Simulation summary

Q: What does r2SCAN give for Cr1 La2 O7 Ti1 in Cmc21, No. 36?
A: The net magnetic moment is 0.18 μB/atom.

Experimentally, unstrained Fe0.6Ni0.4 (alloy, Fm-3m) has a saturation moment per atom of 1.78 μB (magnetisation).
Q: What does WC give for Fe3 Ni2 in C2/m, No. 12 (-2.25% uniaxial strain parallel to [001])?
A: The net magnetic moment is 1.68 μB/atom.

Task: estimate the r2SCAN result for Li3 O13 V6 in C2/m, No. 12.
Answer: net magnetic moment 0.32 μB/atom

Task: estimate the LDA result for Ag1 Ge1 Mn1 Ni1 in F-43m, No. 216.
Answer: net magnetic moment 0.97 μB/atom

Task: estimate the PBE0 result for As1 Mn2 Na2 Sb1 in P4mm, No. 99 (+2.4% uniaxial strain parallel to [110]).
Answer: net magnetic moment 0.00 μB/atom

Task: estimate the PBE result for RuIrCo in P3m1 (at 12 GPa).
Answer: net magnetic moment 0.00 μB/atom

Task: estimate the PBE0 result for CuFeC2O6 in R-3.
Answer: net magnetic moment 0.50 μB/atom

Task: estimate the PBEsol result for La1 Mg2 Ni9 in R-3m, No. 166 (ε_biax = +0.5% in the (0001) plane) (remark: doubtful).
Answer: net magnetic moment 0.17 μB/atom

Task: estimate the PBE+D3(BJ) result for Se2 V1 in P-3m1, No. 164 (with the lattice vectors of SnSe2).
Answer: net magnetic moment 0.39 μB/atom

Task: estimate the PBEsol result for CoPd3Ni2 in C2/m.
Answer: net magnetic moment 0.72 μB/atom

Task: estimate the LDA result for FeCo2Ni in C2/m (+3% uniaxial strain along [010]).
Answer: net magnetic moment 1.61 μB/atom

Q: What does PBEsol give for Mg1 Mn1 Te2 in R3m, No. 160 (remark: not the ground state)?
A: The net magnetic moment is 1.25 μB/atom.